Q: What does r2SCAN give for Mn4RuAl5 (space group P4/m)?
A: The volume is 13.9 Å³/atom.

In the lab, CaTiO3 (Pnma) shows a volume of 11.17 Å³/atom (diffraction).
Q: What does HSE06 give for orthorhombic CaTiO3 (space group Pnma)?
A: The volume is 11.1 Å³/atom.

Q: What does r2SCAN give for Ga2SiS (space group I-42d)?
A: The volume is 21.5 Å³/atom.

Task: estimate the HSE06 result for Sr4Cu2O7 (space group P21/c).
Answer: volume 13.9 Å³/atom

Task: estimate the r2SCAN result for YScO3 (space group Ibca).
Answer: volume 13.4 Å³/atom

Task: estimate the r²SCAN+rVV10 result for Ba10Ge7O3 (space group P-6m2).
Answer: volume 30.2 Å³/atom

Task: estimate the HSE06 result for ordered ZnTe0.5S0.5 (space group I-42d).
Answer: volume 24.1 Å³/atom

Task: estimate the r²SCANh result for Lu2W3O12 (space group Pbcn).
Answer: volume 20.2 Å³/atom

Q: What does r2SCAN give for ScCrC2 (space group P63/mmc)?
A: The volume is 10.4 Å³/atom.

Task: estimate the rev-vdW-DF2 result for Sr2CuGa (space group R3m).
Answer: volume 32.4 Å³/atom

Q: What does HSE06 give for Sr6HfO8 (space group Fm-3m)?
A: The volume is 17.3 Å³/atom.

Q: What does r2SCAN give for Ce6VO12 (space group R-3)?
A: The volume is 14.6 Å³/atom.